When unstrained HfSiO4 (I41/amd) is measured, the volume is 10.73 Å³/atom (diffraction). With MACE-MPA-0 (machine-learned potential), we obtain for hafnium silicate (Fmmm) (+2.4% (100) biaxial strain) a volume of 24.5 Å³ per atom.
Calculations on BaCaO₆Ti₂ (Amm2) (-0.5% (001) biaxial strain) with DFT (r2SCAN) yield a volume of 12.2 Å³ per atom.